We ran r²SCAN+rVV10 on TlF (I4/m) and found that its atomic volume is 24.0 Å³ per atom. As measured, TlF (Pma2) has a volume of 20.52 Å³/atom (diffraction).
We ran PBE on Yb3Pd4Ge4 (Immm) and found that its atomic volume is 19.0 Å³ per atom.